wurtzite zinc sulfide by PBE -> VRH shear modulus G 32.69 GPa, E_Hill 84.85 GPa, C11 116.1 GPa, C12 52.08 GPa, C13 39.34 GPa [measured: shear modulus = 33.3 GPa (single crystal), Young's modulus = 87.3 GPa (single crystal), C11 = 131.2 GPa, C12 = 59 GPa (single crystal, ultrasonic), C13 = 50.9 GPa]
WMo2N3 in C2/m, C2/m order with 33% unlike pairs by PET-OMAD-S (machine-learned potential) -> cell volume per atom 9.8 A^3/atom
Mn2Fe2PdNi11 in Amm2, no. 38, +2% isotropic strain within the (100) plane by PBEsol -> cell volume per atom 11.2 A^3/atom
PtNiGeSi in Pmn21, no. 31 by PBE -> mean density of states in a window of roughly ±0.2 eV centred on EF 0.261 states/eV per atom
CoAg2Al in P3m1 by LDA (VWN) (remark: doubtful) -> net spin moment 0.23 Bohr magnetons per atom
Ac2ZnPb in Fm-3m, no. 225 by LDA -> mean density of states in a window of roughly ±0.2 eV centred on EF 0.955 states/eV per atom, Fermi-surface average of vF 3.502 10⁵ m/s
MgZnO2 in P3m1, no. 156, +1.6% isotropic strain within the (0001) plane by HSE06@PBE -> computed minimum vertical band gap 3.293 eV [measured: MgZnO2 (alloy, P63mc): band gap = 4.5 eV (film)]
nickel arsenide (NiAs) in P63/mmc, no. 194, wurtzite starting geometry by PBE -> energy per atom referenced to the Cmc21 structure 256.1 meV per atom
vacancy-ordered double perovskite cesium hexachlorostannate by PBE -> density ρ 3.227 g cm⁻³, average nearest-neighbor distance 2.768 angstrom, a-axis lattice constant 10.71 angstrom, average distance from the Cl site to its first coordination shell 2.475 angstrom [measured: a = 10.381 Å (cubic)]
RuFeTe2Se2 in P2/m, +0.5% biaxial strain in the (100) plane by PBE (remark: doubtful) -> energy difference ΔE with respect to the unstrained lattice 0.624 meV per atom, avg. in-plane stress (+ = tension) 1.059 GPa
Mg2Cu3O5 in I-4m2, no. 119 by MACE-MPA-0 (machine-learned potential) -> lowest zone-centre optic mode frequency (negative when imaginary) 76.57 1/cm
La2CoO4 in I4/mmm, no. 139, +2.4% isotropic strain within the (001) plane by PBEsol -> cell volume per atom 13.2 A^3/atom [measured: unstrained La2CoO4 (Cmce): volume = 13.50 Å³/atom (diffraction)]